First-principles data

barium titanate (BaTiO3) (C222_1), (001) face, top layer BaO2 (out of BaO3), then Ti, from the bulk band edges by HSE06 -> electron affinity (EA) 1.85 eV; vs measured: BaTiO3 (phase not stated): electron affinity = 3.82 eV (conduction band minimum relative to vacuum)
(10-1) BaGeSiS4 surface (P2_1/m), top layer S, then Ba, from the bulk band edges by r²SCAN+rVV10 -> electron affinity (EA) 2.26 eV
(0001) Sc6WO12 surface (R-3), top layer 3 O, then 3 O and 3 Sc, from the bulk band edges by HSE06 -> electron affinity (EA) 3.07 eV
Sr4Zn3F14 (P-62m), (10-10) surface, ending in Zn over 2 F, from the bulk band edges by HSE06 -> electron affinity (EA) 1.39 eV
(001) Ba6Si2O surface (P2_1/c), top layer 2 Ba, then Ba, from the bulk band edges by r2SCAN -> electron affinity (EA) 2.10 eV
(100) CaGe(PO4)2 surface (C2/c), top layer half a plane of Ca, then O, from the bulk band edges by HSE06 -> electron affinity (EA) -0.49 eV
(101) tetragonal strontium magnesium molybdate surface, top layer half a plane of Mg, then O, from the bulk band edges by r2SCAN -> electron affinity (EA) 2.01 eV
(10-2) CuMg(SeO4)2 surface (P2_1/c), top layer O, then half a plane of Cu and O, from the bulk band edges by HSE06 -> electron affinity (EA) 5.18 eV
(1-10) SrVF6 surface (P-1), top layer F, then F and F, from the bulk band edges by r²SCAN+U -> electron affinity (EA) 6.12 eV
La3RhO6 (R-3), (10-11) surface, ending in half a plane of Rh over 2 O, from the bulk band edges by HSE06 -> electron affinity (EA) 1.72 eV
(010) Ag3Cu3P2S8 surface (P1), top layer 2 S, then AgCu, from the bulk band edges by r2SCAN -> electron affinity (EA) 3.82 eV
(010) Ba2LaAlTe5 surface (Cmc2_1), top layer LaTe, then Te, from the bulk band edges by r²SCAN+rVV10 -> electron affinity (EA) 3.73 eV
(001) ordered GeSe0.875S0.125 surface (P-1), top layer 4 Ge, then Se3S, from the bulk band edges by r²SCAN+rVV10 -> electron affinity (EA) 3.81 eV
(021) ordered Sc0.125Al0.875N surface (Cm), top layer ScAl3N4, then N, from the bulk band edges by HSE06 -> electron affinity (EA) 0.38 eV
yttrium hydroxysulfate (Y(SO4)(OH)) (P2_1/c), (100) face, top layer OH, then O and O, from the bulk band edges by HSE06 -> electron affinity (EA) 1.19 eV
(110) t-lanthanum vanadate surface, top layer 2 O, then LaV, from the bulk band edges by HSE06 -> electron affinity (EA) 3.83 eV
(010) K3DyAs2S8 surface (C2/c), top layer K (out of KS2), then half a plane of K, 2 S (out of KS2) and 2 As, from the bulk band edges by HSE06 (remark: 4f levels left out) -> electron affinity (EA) 2.33 eV
(210) rock-salt calcium selenide surface, top layer CaSe, then CaSe, from the bulk band edges by HSE06 -> electron affinity (EA) 2.30 eV; vs measured: CaSe (Fm-3m): electron affinity = 2.32 eV (temperature dependence of conductivity and thermionic emission)
NiGa2O4 (P4122), (001) surface, ending in half a plane of Ga over NiGaO4, from the bulk band edges by HSE06 -> electron affinity (EA) 3.29 eV
Na2O2 (P-62m), (11-20) surface, ending in Na over 2 Na and 6 O, from the bulk band edges by r2SCAN -> electron affinity (EA) -0.39 eV
(10-10) CoSc7I12 surface (R-3), top layer I, then I, I (out of ScI), Sc (out of ScI), I, Sc, I, I, Sc and CoSc, from the bulk band edges by HSE06 -> electron affinity (EA) 3.87 eV
(121) ordered SrTe0.75S0.25 surface (P2/c), top layer Sr, then Sr2Te3S, from the bulk band edges by HSE06 -> electron affinity (EA) 2.33 eV
(011) Sr2InIrO6 double perovskite surface, top layer half a plane of In, then O, from the bulk band edges by HSE06 -> electron affinity (EA) 3.75 eV
(001) ordered Ge0.75Si0.25 surface (P-4m2), top layer Ge, then Ge and Si, from the bulk band edges by HSE06 -> electron affinity (EA) 3.89 eV